| Crystal | Symmetry | Case | Functional | Remark | Result | experiment |
|---|---|---|---|---|---|---|
| rocksalt hafnium mononitride | Fm-3m | - | SCAN | - | mean density of states in a window of roughly ±0.4 eV centred on EF 0.296 states/eV per atom | - |
| magnesium ditantalate | P42/mnm | (001)-oriented surface, 13.8 Å thick film | DFT-LDA | - | ionization energy 7.8 eV | - |
| CsTlClI | P4mm | - | r2SCAN meta-GGA | doubtful: it includes the strain energy of another functional's geometry | enthalpy of formation -1.5 eV/atom | - |
| NaAlGe | P4/nmm | (100)-oriented surface, 8.4 Å thick film | DFT (PBE) | - | vacuum work function 3.3 eV | - |
| halite (table salt) | - | (110)-oriented surface, 15.8 Å thick film | HSE06@PBE | - | E_vac − E_CBM 1.6 eV | NaCl (Fm-3m): electron affinity 0.5 eV |
| La2LuScO6 | P3m1 | - | SevenNet-0 (machine-learned potential) | doubtful: the cell is unstable against strain in DFT | C11 151.3 GPa; C12 160.9 GPa; C13 63.47 GPa; C33 121.4 GPa; C44 41.60 GPa | - |
| Mg2SnSiN4 | I-4 | (100) surface, 9.4 Å film | r2SCAN+D3(BJ) | - | theoretical bandgap energy 0.2 eV | - |
| CaPd2As2 | I4/mmm | (100) surface, 6.4 Å film | r2SCAN+rVV10 | doubtful | mean density of states in a window of roughly ±0.2 eV centred on EF 0.384 states/eV per atom | - |
| CuZn | R-3m | - | DFT (PBEsol) | - | atomic volume 12 Å^3/atom | CuZn (Pm-3m): volume 12.77 Å³/atom (diffraction) |
| silver tetrathiophosphate | Pmn21 | (100)-oriented surface, 7.5 Å thick film | LAK | doubtful: it includes the strain energy of another functional's geometry | surface energy γ 0.3 J m⁻² | - |
| ordered In0.5Ga1.5O3 | R3 | - | DFT (PBE) | - | mass per unit volume 6.462 g/cm³; mean nearest-neighbour (NN) spacing 1.975 angstrom; length of lattice vector a 5.189 angstrom; c 13.88 angstrom; mean bond length at the Ga site for 6-fold coordination 2.040 angstrom; mean bond length at the In site for 6-fold coordination 2.199 angstrom | - |
| magnesium metasilicate | C2/m | point defect N_O (site 3 of 3), substitution level 1/18 | DFT (PBEsol) | - | net spin magnetisation per cell 1 Bohr magnetons | - |